Computed values

DFT (PBEsol) gives a (11-20)-oriented surface of MgZnO2 (magnesium zinc oxide) (space group P3m1, No. 156) (9.8-Å-thick slab) a mean distance to the closest neighbouring atom of 1.929 Å, a z_max − z_min of the slab's atomic positions of 8.236 Å and a closest atom–atom distance of 1.870 Å.
PET-MAD-S 1.6 (machine-learned potential) gives a (110)-oriented surface of chalcopyrite silver selenogallate (4.3-Å-thick slab) an E_surf of 0.3 J/m2.
HSEsol gives a (0001)-oriented surface of ScInO3 (scandium indium oxide) (space group R-3, No. 148) (14.3-Å-thick slab) a VBM depth below vacuum of 7.2 eV.
DFT-LDA predicts that Ga substituting for In in In (space group Fm-3m) (1 in 27) has a DOS within ~0.4 eV of EF of 0.421 states/eV per atom.
DFT (PBE) predicts that a (110)-oriented surface of Co-Ag-Al compound CoAgAl2 (space group P4/mmm, No. 123) (8.1-Å-thick slab) (remark: doubtful: it includes the strain energy of another functional's geometry) has an E_surf of 1.3 J/m2.
DFT (PBEsol) predicts that a (001)-oriented surface of titanium(IV) oxide(B) (18.8-Å-thick slab) has a mean distance to the closest neighbouring atom of 1.850 Å, a z_max − z_min of the slab's atomic positions of 17.13 Å and a closest atom–atom distance of 1.762 Å.
DFT (PBE) predicts that BaSc4Si3 (barium scandium silicide) (space group P4/mmm, No. 123) has a DOS within ~0.4 eV of EF of 0.764 states/eV per atom.
SevenNet-l3i5 (machine-learned potential) predicts that rutile zinc(II) fluoride has a cell volume per atom of 12 Å^3/atom. In the lab, it shows a volume of 11.56 Å³/atom (293 K, diffraction).